- beta-Sn (I41/amd), +2.4% biaxial strain in the (001) plane: PBEsol lowest zone-center optical phonon frequency (negative if imaginary) 37.68 cm^-1, ab-plane electron-phonon resistivity at 300 K 9.648 uOhm cm, e-ph resistivity at 300 K (I ∥ c) 13.01 uOhm cm, electron-phonon coupling constant λ 0.812, 300 K electron mean free path 8.280 nm [lab value: unstrained Sn (I41/amd): electron–phonon coupling constant = 0.6 (by McMillan's formula); unstrained Sn (tetragonal, I41/amd): resistivity = 13.3 μΩ cm (along c, 298 K); unstrained Sn (β, I41/amd): resistivity = 9.9 μΩ cm (single crystal, in the basal plane, 298 K)]
- rhombohedral Al4C3: PBE volume per atom 11.7 Å3/atom [lab value: volume = 11.42 Å³/atom (diffraction)]
- hcp Y (P63/mmc): PBEsol lattice parameter a 3.598 Å, unit cell dimension c 5.594 Å, crystal density 4.707 g/cc, mean NN distance 3.484 Å, shortest Y–neighbor distance in the first coordination shell 3.484 Å, longest Y–neighbour distance in the first coordination sphere 3.598 Å [lab value: a = 3.648, c = 5.732 Å (α-Y, Mg type), density = 4.472 g/cm³ (hcp, 298 K)]
- NbP (I41md), at 12 GPa: PBEsol K0 252 GPa [lab value: NbP (I41md) at ambient pressure: bulk modulus = 207 GPa (synchrotron XRD in a diamond anvil cell)]
- rock-salt NaBr (Fm-3m, cubic): rSCAN (remark: without LO-TO splitting) highest-frequency Γ mode without LO–TO splitting 142 cm^-1 [lab value: NaBr (Fm-3m): highest zone-centre phonon = 135 cm⁻¹ (film, far-infrared transmission)]
- trigonal VNbC (P3m1, trigonal): PBE formation energy -0.48 eV atom⁻¹
- rhombohedral In2ScYN4 (R3m, rhombohedral): vdW-DF-cx formation energy -1.13 eV atom⁻¹
- cubic ScZr3 (Pm-3m, cubic): r²SCAN volume per atom 23.4 Å3/atom
- rock-salt CaS (Fm-3m), +1.6% biaxial strain in the (111) plane: PET-OMat-S (machine-learned potential) total energy per atom referenced to zero strain 3.929 meV atom⁻¹, direction-averaged in-plane stress σip (positive for tension) 1.645 GPa
- cubic Li8SeS3 (Pm-3m, cubic): PBEsol volume per atom 15.7 Å3/atom
- diamond (C), +0.8% uniaxial strain along [001]: MEAM (force field) (remark: without LO-TO splitting) highest-frequency Γ mode without LO–TO splitting 744 cm^-1 [lab value: unstrained C (diamond, Fd-3m): highest zone-centre phonon = 1332 cm⁻¹ (single crystal, T2g, Raman)]
- cubic AlAu2Sc (Fm-3m, cubic): LDA volume per atom 16.8 Å3/atom